{"compound": "MgHg4O5", "space_group": "I4/m", "system": "on the lattice of MgCd4O5", "method": "r²SCAN", "remark": "without LO-TO splitting", "highest phonon wavenumber at q = 0 (without LO–TO splitting) [cm⁻¹]": 454}
{"compound": "BaSrCa2Sb2O", "space_group": "I4mm, No. 107", "system": "under biaxial strain of -3.6% in the (001) plane", "method": "PBEsol0", "atomic volume [Å³ per atom]": 27.1}
{"compound": "Al2C", "space_group": "P63/mmc, No. 194", "method": "r2SCAN+D3(BJ)", "formation energy from the elements [eV per atom]": -0.10}
{"compound": "HfPdCuSi2", "space_group": "I-4m2, No. 119", "method": "WC", "D(E) averaged from about 0.2 eV below to about 0.2 eV above EF [states/eV per atom]": 0.269}
{"compound": "CaLa2Ga3", "space_group": "P4/mmm", "method": "GGA-PBEsol", "D(E) averaged from about 0.2 eV below to about 0.2 eV above EF [states/eV per atom]": 0.812, "Hill-averaged shear modulus GH [GPa]": 25.84, "isotropic Young's modulus in the Voigt–Reuss–Hill (VRH) scheme [GPa]": 66.32, "elastic stiffness c11 [GPa]": 67.37, "elastic stiffness c12 [GPa]": 37.41, "elastic stiffness c13 [GPa]": 44.98}
{"compound": "PdSnSeS2", "space_group": "C2/m, No. 12", "method": "optB88-vdW", "electron band mass [m₀]": 0.35}
{"compound": "rhombohedral aluminium carbide", "space_group": "R-3m, No. 166", "system": "under biaxial strain of +1.5% in the (11-20) plane", "method": "PET-OMAD-S (machine-learned potential)", "atomic volume [Å³ per atom]": 11.7, "experiment": "unstrained Al4C3 (R-3m): volume = 11.42 Å³/atom (diffraction)"}
{"compound": "RbCsPtC2", "space_group": "P3m1, No. 156", "method": "GGA-PBEsol", "remark": "without LO-TO splitting", "highest phonon wavenumber at q = 0 (without LO–TO splitting) [cm⁻¹]": 1809}
{"compound": "Mg2HgZn2Te5", "space_group": "R3m, No. 160", "system": "under +2.25% shear between [0001] and [11-20]", "method": "r²SCAN", "strain energy per atom [meV/atom]": 0.694, "τ_shear [GPa]": 0.309}
{"compound": "HgPb2Sn2Te5", "space_group": "Imm2", "method": "HSE", "formation energy from the elements [eV per atom]": -0.29}
{"compound": "AgHg2GaSeS3", "space_group": "Cm, No. 8", "method": "GGA-PBEsol", "Hill-averaged shear modulus GH [GPa]": 17.60, "isotropic Young's modulus in the Voigt–Reuss–Hill (VRH) scheme [GPa]": 48.22, "highest zone-center phonon frequency of the computed cell [cm⁻¹]": 323.1, "mixing enthalpy with respect to I-42m AgHg2GaSe4 and I-42m AgHg2GaS4 [meV/atom]": 2.647, "Voigt-Reuss-Hill Poisson ratio ν_VRH": 0.370, "vL (polycrystal) [km s⁻¹]": 3.605}
{"compound": "dititanium carbide", "space_group": "P-3m1, No. 164", "method": "HSE", "remark": "without LO-TO splitting", "highest phonon wavenumber at q = 0 (without LO–TO splitting) [cm⁻¹]": 641}
{"compound": "IrRhPt10", "space_group": "I4/mmm, No. 139", "method": "GGA-PBEsol", "remark": "without LO-TO splitting", "highest phonon wavenumber at q = 0 (without LO–TO splitting) [cm⁻¹]": 210}
{"compound": "Ti2Sn", "space_group": "P63/mmc", "method": "r²SCAN", "lowest ω_opt(Γ) (< 0 if imaginary) [cm⁻¹]": 78.95}
{"compound": "ZrTiCu", "space_group": "P4/nmm, No. 129", "method": "DFT-LDA", "computed band gap [eV]": 0.00}
{"compound": "Sc3NiCu2", "space_group": "Cmmm, No. 65", "system": "P = 8 GPa", "method": "GGA-PBEsol", "D(E) averaged from about 0.2 eV below to about 0.2 eV above EF [states/eV per atom]": 0.661}
{"compound": "Al3NPAs", "space_group": "Imm2, No. 44", "system": "biaxially strained by -3% in the (001) plane, cell otherwise fixed", "method": "PBEsol0", "computed band gap [eV]": 1.54}
{"compound": "Cd2HgZn3Se6", "space_group": "P3m1", "method": "PET-OMat-S (machine-learned potential)", "elastic stiffness c44 [GPa]": 17.37, "Voigt-Reuss-Hill Poisson ratio ν_VRH": 0.319, "vL (polycrystal) [km s⁻¹]": 3.619, "speed of sound (shear waves, polycrystal) [km s⁻¹]": 1.865, "ΘD (elastic) [K]": 207.7}
{"compound": "Be2Zn", "space_group": "Fd-3m, No. 227", "method": "SCAN", "D(E) averaged from about 0.2 eV below to about 0.2 eV above EF [states/eV per atom]": 0.119}
{"compound": "RbScC2S6", "space_group": "R-3, No. 148", "method": "mBEEF", "remark": "doubtful: it includes the strain energy of another functional's geometry", "formation energy from the elements [eV per atom]": -0.57}
{"compound": "HfTi2Te6", "space_group": "P-31m", "method": "vdW-DF3-opt1", "atomic volume [Å³ per atom]": 27.2}
{"compound": "YZrTe", "space_group": "P4/nmm", "system": "on the lattice of ScZrTe", "method": "GGA-PBEsol", "D(E) averaged from about 0.2 eV below to about 0.2 eV above EF [states/eV per atom]": 0.541, "free-carrier plasma energy averaged over all directions [eV]": 3.679, "Drude plasma frequency for light polarized in the basal plane [eV]": 4.185, "c-axis unscreened plasma energy [eV]": 2.358, "ρ × λ (directional average) [10⁻¹⁶ Ω m²]": 18.32, "ρ0λ within the basal plane [10⁻¹⁶ Ω m²]": 15.06}
{"compound": "Hf3Ru2Fe", "space_group": "P4/mmm, No. 123", "method": "MACE-MPA-0 (machine-learned potential)", "formation energy from the elements [eV per atom]": -0.64}
{"compound": "TaCu3", "space_group": "Pm-3m, No. 221", "method": "r²SCAN", "lowest ω_opt(Γ) (< 0 if imaginary) [cm⁻¹]": 112.7}
{"compound": "CdMoN2", "space_group": "P63mc, No. 186", "system": "with the lattice vectors of ZnMoN2", "method": "r²SCAN", "lowest ω_opt(Γ) (< 0 if imaginary) [cm⁻¹]": -64.21}
{"compound": "D022 vanadium trialuminide", "space_group": "I4/mmm, No. 139", "system": "-0.8% uniaxial strain parallel to [100]", "method": "MACE-MPA-0 (machine-learned potential)", "atomic volume [Å³ per atom]": 14.2}
{"compound": "Sc3IrGa2Al3", "space_group": "P-62m", "method": "HSE12s+SOC", "D(E) averaged from about 0.2 eV below to about 0.2 eV above EF [states/eV per atom]": 0.274}
{"compound": "Cs2SeF2Cl4", "space_group": "I4/mmm", "method": "SG4", "electron band mass [m₀]": 0.94}
{"compound": "Mg2Cu6C", "space_group": "Fm-3m, No. 225", "method": "GGA-PBEsol", "lowest ω_opt(Γ) (< 0 if imaginary) [cm⁻¹]": 89.24, "electron-phonon mass enhancement parameter λ": 0.596, "mean free path le of conduction electrons at room temperature [nm]": 5.398}
{"compound": "CaScZn4", "space_group": "F-43m", "method": "GGA-PBEsol", "formation energy from the elements [eV per atom]": -0.28}
{"compound": "TiMnRhGe", "space_group": "F-43m", "method": "HISS", "electron band mass [m₀]": 4.00}
{"compound": "Al2PSb", "space_group": "P3m1, No. 156", "system": "-3% uniaxial strain parallel to [11-20]", "method": "TM", "atomic volume [Å³ per atom]": 23.9}